GeSiO4 (Cmmm) was studied in r²SCAN, where its lattice constant a equals 6.045 Å, its lattice constant b equals 6.111 Å, its lattice constant c equals 2.770 Å, its density equals 5.346 g/cm³, its mean distance to the nearest neighbour equals 1.803 Å and its shortest distance between two atoms equals 1.792 Å.
Within PBEsol, ordered In0.25Ga0.25Al0.5N (P-42m) is found to have a lattice constant a of 4.562 Å and a lattice constant c of 4.546 Å.
In incorporated on the Cd sublattice in CdTe (P3m1) (1/18 substitution) was studied in PBEsol, where its lattice constant a equals 4.614 Å, its lattice constant c equals 7.508 Å, its mean distance from the doped site to its 4 nearest neighbours equals 2.895 Å and its change in volume per atom equals 1.063 %.
In experiments on BeTe (zincblende, F-43m), the density is 5.09 g/cm³ (calculated density). wurtzite BeTe (P63mc) was studied in PBE, where its lattice constant a equals 3.990 Å, its lattice constant c equals 6.586 Å, its density equals 4.996 g/cm³, its mean distance to the nearest neighbour equals 2.449 Å and its shortest distance between two atoms equals 2.449 Å.
Within r²SCAN, Pd incorporated on the Cu sublattice in CaCuP (P63/mmc) (1/8 substitution) is found to have a lattice constant a of 4.015 Å, a lattice constant c of 7.963 Å, a mean distance from the doped site to its 3 nearest neighbours of 2.384 Å and a change in volume per atom of 1.100 %.
Al incorporated on the In sublattice (site 1 of 3) in ordered Sc0.625In0.375N (Cm) (1/6 substitution) was studied in PBE, where its lattice constant a equals 14.04 Å, its lattice constant b equals 3.234 Å, its lattice constant c equals 10.66 Å, its mean distance from the doped site to its 6 nearest neighbours equals 2.177 Å and its change in volume per atom equals -2.236 %.
Within PBEsol, ordered Hf0.5Zr0.25Ti0.25O2 (P-42m) is found to have a lattice constant a of 5.037 Å and a lattice constant c of 5.043 Å.
Measurements on AlSb (F-43m) find a = 6.136 Å (sphalerite, 298 K). AlSb (F-43m) was studied in PBEsol, where its lattice constant a equals 6.157 Å.
Experiment gives BaSe3 (P-421m) a = 7.28, c = 4.25 Å (powder, Guinier X-ray diffraction). BaSe3 (P-421m) was studied in r²SCAN, where its lattice constant a equals 7.354 Å and its lattice constant c equals 4.280 Å.
Within PBE, Mo incorporated on the Nb sublattice in ordered Ta0.5Nb0.5C (P-3m1) (1/8 substitution) is found to have a lattice constant a of 3.703 Å, a lattice constant c of 8.848 Å, a mean distance from the doped site to its 5 nearest neighbours of 2.147 Å and a change in volume per atom of -0.519 %.
Within r2SCAN+D3(BJ), WSSe (P3m1) is found to have a lattice constant a of 3.232 Å and a lattice constant c of 25.49 Å.
Ge incorporated on the In sublattice (site 1 of 3) in ordered In0.75Al0.25N (P3m1) (1/12 substitution) was studied in PBEsol, where its lattice constant a equals 3.409 Å, its lattice constant c equals 11.13 Å, its mean distance from the doped site to its 4 nearest neighbours equals 1.911 Å and its change in volume per atom equals -1.464 %.
Within PBEsol, inverse spinel MgGa2O4 (Imma) is found to have a lattice constant a of 5.827 Å, a lattice constant b of 5.918 Å and a lattice constant c of 8.262 Å.
ordered In0.75Ga0.25Sb (P-43m) was studied in PBEsol, where its lattice constant a equals 6.420 Å.
CdZnSeTe (R3m) was studied in PBEsol, where its lattice constant a equals 4.290 Å and its lattice constant c equals 20.98 Å.
Within PBE, Te substituting for As (site 4 of 4) in GaAl4As4Sb (Cm) (1 in 12) is found to have a lattice constant a of 7.229 Å, a lattice constant b of 4.163 Å, a lattice constant c of 17.10 Å, a mean distance from the doped site to its 4 nearest neighbours of 2.749 Å and a change in volume per atom of 2.462 %.
CoMoS2Se2 (Cm) was studied in rev-vdW-DF2, where its lattice constant a equals 12.10 Å, its lattice constant b equals 3.143 Å, its lattice constant c equals 5.795 Å, its density equals 5.748 g/cm³, its mean distance to the nearest neighbour equals 2.337 Å and its β of the conventional cell equals 98.83 °.
NbCrAlC (P63mc) was studied in LDA, where its lattice constant a equals 2.958 Å and its lattice constant c equals 13.03 Å.
Within rVV10, Li substituting for Cu in SnCuO2 (P4mm) (1 in 8) is found to have a lattice constant a of 3.886 Å, a lattice constant c of 4.191 Å, a mean distance from the doped site to its 4 nearest neighbours of 2.056 Å and a change in volume per atom of -2.168 %.
Cd incorporated on the Al sublattice in ScAlO3 (R3c) (1/8 substitution) was studied in LDA, where its lattice constant a equals 5.081 Å, its lattice constant c equals 13.32 Å, its mean distance from the doped site to its 6 nearest neighbours equals 2.167 Å and its change in volume per atom equals 4.520 %.
Within PBEsol, HfNb2CN2 (P-3m1) is found to have a lattice constant a of 3.147 Å and a lattice constant c of 7.689 Å.
Experimentally, NiBi (P63/mmc) has a = 4.078, c = 5.371 Å (NiAs type). Within PBEsol, NiAs-type NiBi (P63/mmc) is found to have a lattice constant a of 4.105 Å, a lattice constant c of 5.168 Å, a density of 11.79 g/cm³, a mean distance to the nearest neighbour of 2.642 Å and a shortest distance between two atoms of 2.584 Å.
An isolated sheet of ordered In0.5Ga0.5Te was studied in PBEsol, where its lattice constant a equals 4.166 Å and its height between the outermost atoms equals 5.276 Å.
Ge incorporated on the Si sublattice (9-fold site) in BaMg4Si3 (P4/mmm) (x_Ge = 16.7%) was studied in PBEsol, where its lattice constant a equals 4.581 Å, its lattice constant c equals 8.569 Å, its mean distance from the doped site to its nearest neighbour equals 2.478 Å and its change in volume per atom equals 0.552 %.